According to r²SCAN+rVV10//rev-vdW-DF2, palladium hydride (Fm-3m) (remark: not checked against measurements; counts from a falsely ferromagnetic state of an element; has imaginary modes) has a formation energy from the elements of -0.08 eV per atom. At the rev-vdW-DF2 level, RhI3 (C2/m) (remark: not checked against measurements) shows a formation energy from the elements (from solid Rh and I₂ gas) of -0.56 eV per atom. According to rev-vdW-DF2, brookite titanium dioxide (remark: not checked against measurements) has a formation energy from the elements of -3.21 eV per atom. As measured, it has a formation enthalpy of -3.254 eV/atom (brookite, 298 K). At the PBEsol on r²SCAN geometries level, WC (P-6m2) shows a formation energy from the elements (against diamond) of -0.25 eV per atom. According to RPBE//rev-vdW-DF2, PdAl (P213) (remark: counts from a falsely ferromagnetic state of an element) has a formation energy from the elements of -0.89 eV per atom. Experimentally, PdAl (phase not stated) has a formation enthalpy of -180 kJ/mol. At the rev-vdW-DF2 level, Pt2Al3 intermetallic (P-3m1) shows a formation energy from the elements of -0.99 eV per atom. In experiments on Pt2Al3 (P-3m1), the formation enthalpy is -475 kJ/mol (quoted from the de Boer and Pretorius compilations). At the r²SCAN+rVV10//rev-vdW-DF2 in VASP level, D022 tantalum trialuminide (I4/mmm) shows a formation energy from the elements of -0.37 eV per atom. Measurements on Al3Ta (I4/mmm) find a formation enthalpy of -95.3 kJ/mol (298 K, Knudsen effusion mass spectrometry). At the RPBE//rev-vdW-DF2 level, palladosilicide (palladium silicide) (remark: counts from a falsely ferromagnetic state of an element) shows a formation energy from the elements of -0.67 eV per atom. As measured, it has a formation enthalpy of -240 kJ/mol (298 K).